DFT results

At the DFT-PBEsol level, LaAuAl$_3$ intermetallic [I4mm] (pressure: 1.5 GPa) shows a volume of 20.1 Å³/atom.
At the DFT-PBE level, Ni$_2$PtPd intermetallic [Pmmm] shows a magnetic moment of 0.54 μB/atom.
In experiments on K2GeAs2 (Ibam), the volume is 30.58 Å³/atom (diffraction). According to MACE-MPA-0 (machine-learned potential), K$_2$GeAs$_2$ [Ibam] has a volume of 31.4 Å³/atom.
Experimentally, PdSi (Pnma) has a formation enthalpy of -57.8 kJ/mol. According to PET-OMAD-S (machine-learned potential), palladium silicide (PdSi) [I4/mcm] has a formation energy of -0.42 eV/atom.
When GaP (F-43m) is measured, the smallest direct gap is 2.9 eV (extrapolated to 0 K, photoconductivity). According to DFT-PBEsol, GaP [R-3m] has a computed smallest direct gap of 1.104 eV.
According to DFT-PBEsol, magnesium zinc oxide (MgZn$_3$O$_4$) [Pmm2] (under biaxial strain of -2% in the (001) plane) has a lowest optical phonon at the zone centre (negative if imaginary) of 82.14 cm⁻¹.
In the lab, La2O3 (P-3m1) shows a highest zone-centre phonon of 408 cm⁻¹ (single crystal, Raman spectroscopy). At the DFT-PBE level, lanthanum oxide (La$_2$O$_3$) [P6/mmm] (relaxed from P321) (remark: without LO-TO splitting) shows a highest zone-center phonon of 554 cm-1.
At the DFT-PBE level, a sheet of ZrPtSe3Te (+2% biaxial strain in its plane) (remark: doubtful: so small a gap may close between the k-points) shows a computed band gap of 0.02 eV.
According to PBE+U, olivine MgMnGeO$_4$ has a magnetic moment of 0.00 μB/atom.
According to DFT-PBEsol, scandium aluminum oxide (ScAlO$_3$) [R32] (ε_[0001] = +2%, uniaxial) (remark: doubtful) has a hole mass (harmonic mean over directions) of 1.721 m_e.
According to DFT-PBE, LaH$_2$Cl [P6/mmm] has a formation energy of -1.10 eV/atom.
At the EAM (force field) level, CoAg intermetallic [Pmmn] (remark: doubtful: it relaxed to a cell whose proportions differ from the given one's by over 8%) shows an energy relative to the P-6m2 order of -10.90 meV/atom.